DFT results

Within PBE, In [Fm3̄m] is found to have an a of 4.766 Å, a volumetric mass density of 7.043 g cm⁻³, an average nearest-neighbour interatomic distance of 3.370 Å and a smallest interatomic separation of 3.370 Å. In experiments on In (A6, I4/mmm), the density is 7.31 g/cm³ (298 K).

GeSiSn [Cm] was studied in PBE, where its computed electronic band gap equals 0.00 eV.

Within rev-vdW-DF2, a neutral B-site vacancy (site 1 of 2) in BN [P6̄m2] (36-atom cell, B-rich) is found to have an E_form of 10.03 eV.

IrO₄Ru(010) surface [Cmmm] (12.6 Å film) was studied in LDA, where its electron work function equals 6.08 eV.

Si3C [P3m1] was studied in Tersoff (force field), where its volume per atom equals 14.5 Å³ per atom.

A (111)-oriented surface of diamond (C) (12.4 Å film, hydrogen-capped) was studied in LAK, where its ionization energy equals 3.62 eV.

An ultrathin sheet of ClCrO [Pmmn] (2 layers) was studied in r2SCAN+rVV10, where its ionization energy equals 6.41 eV.

Within PET-OMat-S (machine-learned potential), zinc-blende GaP [F4̄3m] is found to have a volume per atom of 20.9 Å³ per atom. Measurements on it find a volume of 20.24 Å³/atom (diffraction).

Within PBEsol+U, ordered Ba₀.₅Sr₀.₅Hf₀.₅Ti₀.₅O₃ [Pmmm] is found to have an electron effective mass m* of 0.65 m0.

Within RPBE, a neutral Nb vacancy (next to 1 C and 5 N) in Nb4CN3 [Cm] (24-atom cell) is found to have a density of electronic states g(E) within roughly 0.4 eV on either side of the Fermi level of 0.358 states/eV per atom.

Al₂GaSb₃(112̄0) surface [P3m1] (8.7 Å film) was studied in SCAN (remark: doubtful: it includes the strain energy of another functional's geometry), where its specific surface energy equals 0.64 J/m2.

ordered Sn₀.₅Si₀.₅O₂(100) surface [P4̄2₁m] (6.8 Å film) was studied in PBEsol (remark: doubtful: it includes the strain energy of another functional's geometry), where its specific surface energy equals 1.32 J/m2.

Within r²SCAN, BeSSe₂Zn₂(112̄0) surface [P3m1] (5.7 Å film) is found to have an ionization energy of 6.17 eV.

Within SevenNet-0 (machine-learned potential), B₃InSc₉Sn₂ [P3̄m1] is found to have a shear sound speed (polycrystalline) of 1.841 km/s and a Debye temperature from elastic constants of 227.3 K.

A sheet of Mo2S3Se [Pm] (2 layers) was studied in LDA+SOC (remark: doubtful), where its ionization energy equals 5.20 eV.

Within r2SCAN+D3(BJ), a neutral H interstitial in W2S3Se [P3m1] (24-atom cell) is found to have a largest displacement magnitude among host-lattice atoms of 0.099 Å.

Within PBE, AgClCu₂S₃Te [Cm] is found to have a computed electronic band gap of 0.82 eV.

In₂Zn(101) surface [I4/mcm] (6.3 Å film) was studied in PBEsol, where its average nearest-neighbour interatomic distance equals 2.785 Å, its extent of the slab's atomic coordinates along the surface normal equals 4.977 Å and its smallest interatomic separation equals 2.612 Å.

Within PBEsol, Al₂CuTi(110) surface [P4/mmm] (8.1 Å film) is found to have an average nearest-neighbour interatomic distance of 2.584 Å, an extent of the slab's atomic coordinates along the surface normal of 6.111 Å and a smallest interatomic separation of 2.516 Å.

Within PBEsol, SmY [P6̄m2] (remark: doubtful) is found to have a density of electronic states g(E) within roughly 0.4 eV on either side of the Fermi level of 3.776 states/eV per atom.

Within PBE+D3(BJ), an ultrathin sheet of STeW [R3m] (1 layer) is found to have an E_f of -0.31 eV per atom.

Cr₂Te₃ [R3̄] was studied in PBE, where its E_f equals -0.21 eV per atom.

An ultrathin sheet of SSeZr [P3m1] (1 layer) was studied in SCAN (remark: doubtful), where its ionization energy equals 6.17 eV.

HfMoN₂(112̄0) surface [P6̄m2] (4.4 Å film) was studied in PBE, where its density of electronic states g(E) within roughly 0.2 eV on either side of the Fermi level equals 0.668 states/eV per atom.